Compound; Space group; System; experiment; Functional; Remark; m_e* [m0]
Ca3Y3As2PS3; Cm; -; -; r2SCAN+rVV10; doubtful; 0.30
monoclinic Cd₂SSe₃Te₂Zn₄; No. 8; -; -; DFT-PBEsol; -; 0.08
monoclinic CdO₆Zn₅; No. 8; -; -; DFT-r2SCAN; -; 0.16
Cd3SSeTe; Cc; -; -; DFT-r2SCAN; -; 0.11
orthorhombic sodium cyanide; No. 62; -; -; DFT-r2SCAN; -; 1.68
Ga2Se3; C2/m; -; -; HSE06+D3(BJ); -; 0.17
monoclinic K₂MgSSe₃Zr; No. 6; -; -; DFT-r2SCAN; -; 0.61
tetragonal zirconium germanate; No. 125; -; -; SCAN; -; 1.17
monoclinic PtS₄Se₂SnTi; No. 8; -; -; r2SCAN+D3(BJ); doubtful; 1.38
monoclinic Mg₆S₅Se; No. 12; -; -; DFT-PBEsol; doubtful; 0.33
trigonal GeIKO₆; No. 149; -; -; r2SCAN+rVV10; -; 0.62
CaMgTeSO8; P3m1; -; -; DFT-PBEsol; -; 0.54
rhombohedral CaCu₃Ge₃O₁₂Si; No. 148; -; -; r2SCAN+rVV10; doubtful; 5.25
Mo3S5Te; Cm; -; -; r2SCAN-L; -; 0.68
rhombohedral Bi₂S₂Te; No. 166; -; -; r2SCAN+D3(BJ); -; 0.19
NaBaSr3Ta3O12; R-3m; -; -; DFT-r2SCAN; -; 0.81
In2TeSe; Cm; -; -; rVV10; doubtful: it relaxed to a cell whose proportions differ from the given one's by over 8%; 0.14
monoclinic HgPb₂Se₅Sn₂; No. 8; -; -; DFT-r2SCAN; doubtful: the gap is so narrow that the bands may be inverted; 0.17
monoclinic NSSb; No. 14; -; -; DFT (LDA); -; 0.61
rhombohedral cadmium chloride; No. 166; two-dimensional crystal, thickness of 3 layers; -; rev-vdW-DF2; -; 0.38
Hf2PtS6; C2/m; -; -; rev-vdW-DF2; -; 1.13
monoclinic S₄TeZr; No. 12; -; -; MS-B86bl; doubtful; 0.29
tetragonal strontium titanate; No. 140; -; electron mass = 1.5 m_e (single crystal, quantum oscillations); mBEEF; -; 0.64
BeCd2ZnTe4; Cm; -; -; DFT-r2SCAN; -; 0.13